Compound, Symmetry, Functional, Volume [Å³ per atom], measured
trigonal silver bromide (AgBr), P3m1, HSE06, 30, AgBr (Fm-3m): volume 24.07 Å³/atom (diffraction)
tetragonal AsCrLi, P4/nmm, r2SCAN, 18, -